Computed values

Compound, Space group, System, Method, Remark, Result, experimental value
Mn3Ta2O8, I41/a, -, PBE0, -, lattice constant a 11.272 Å; lattice constant c 9.816 Å, "a = 11.273 Å (tetragonal anion-deficient fluorite-related, 300 K, powder neutron diffraction)"
C15 LaRu2, Fd-3m, -, revPBE+D3, -, spin moment of La 0.00 μB; spin moment of Ru 0.00 μB, -
chalcopyrite CuGaTe2, -, -, DFT (r2SCAN), -, volume 27.3 Å³/atom, -
FeB-type ThSi, -, -, revPBE, -, formation energy -0.69 eV/atom, "formation enthalpy = -128 kJ/mol, or -0.6633 eV/atom (orthorhombic, 298 K)"
cubic Nb3Sn, -, -, rVV10, -, longitudinal speed of sound 4.87 km/s; transverse speed of sound 1.95 km/s; Debye temperature 244 K, Debye temperature = 234 K (A15)
calcite-type MgCO3, -, -, rev-vdW-DF2, -, isotropic shear modulus 67.6 GPa; isotropic Young's modulus 168 GPa; isotropic Poisson's ratio 0.245; elastic constant C11 254 GPa; elastic constant C12 71.9 GPa; elastic constant C13 56.4 GPa, "shear modulus = 68 GPa (Voigt-Reuss-Hill average of ultrasonic constants), Young's modulus = 169.7 GPa (magnesite), Poisson's ratio = 0.247 (magnesite), C11 = 259 GPa (magnesite), C12 = 76 GPa (Brillouin scattering), C13 = 61 GPa (Brillouin scattering)"
scheelite-type PbMoO4, -, -, r2SCAN+rVV10, the highest polar mode's, TO phonon at Γ 767 cm⁻¹, -
ferruccite (NaBF4), Cmcm, -, rev-vdW-DF2, -, calculated least direct gap 8.19 eV, -
orthorhombic BeSiN2, Pna21, -, HSEsol, -, calculated least direct gap 6.55 eV, -
monoclinic K3YF6, -, -, r2SCAN+rVV10, -, cohesive energy 4.85 eV per atom, -
C16 Zr2Ni, I4/mcm, -, r2SCAN+D3, -, bulk modulus 127 GPa, "bulk modulus = 119 GPa (CuAl2 type (C16), extrapolated to 0 K)"
Nb2CAs MAX phase, P63/mmc, -, revPBE+D3, -, formation energy -0.75 eV/atom, -
BaMgF4, Cmc21, -, HSE06+D3, -, electronic permittivity 2.18, -
Cd12Ge17B8O58, P-4, -, vdW-DF-cx, -, formation energy -1.79 eV/atom, -
rock-salt VN, Fm-3m, -, vdW-DF3-opt2, -, volume 8.6 Å³/atom, volume = 8.77 Å³/atom (diffraction)
ZrB12, Fm-3m, -, revPBE+D3, -, lattice constant a 7.322 Å, a = 7.408 Å
1T-TiSe2, P-3m1, -, DFT (r2SCAN), without LO-TO splitting, highest zone-center phonon frequency 298 cm-1, -
Tl4PbTe3, I4/mcm, structure relaxed with r2SCAN+rVV10, hybrid DFT (HSE06), -, calculated band gap 0.38 eV, "band gap = 0.19 eV (tetragonal, single crystal, ellipsometry / UV-vis diffuse reflectance)"
zinc-blende BP, F-43m, -, B3LYP, -, TO phonon at Γ 820 cm⁻¹, zone-centre TO phonon = 799 cm⁻¹ (zincblende)
rock-salt KBr, Fm-3m, structure relaxed with r2SCAN+rVV10, "r2SCAN+rVV10 with independent particles and G0W0's gap, where absorption reaches 1 per μm", -, calculated optical gap 7.56 eV, "band gap = 7.5 eV (NaCl structure, approximate value)"
inverse spinel NiFe2O4, Imma, -, PBE+D3, D3 may have made this false, net magnetic moment 0.28 μB/atom, "NiFe2O4 (inverse spinel, Fd-3m): saturation moment per atom = 0.329 μB (extrapolated to 0 K)"
spinel CdCr2Se4, Fd-3m, -, DFT (r2SCAN), -, bulk modulus 74 GPa, "bulk modulus = 81 GPa (powder, 300 K, synchrotron XRD in helium)"
Er3Al5O12, Ia-3d, -, hybrid DFT (HSE06), -, Debye temperature 637 K, Debye temperature = 630 K
CsTi3Bi5, P6/mmm, -, DFT (r2SCAN), -, lattice constant a 5.801 Å; lattice constant c 9.755 Å, -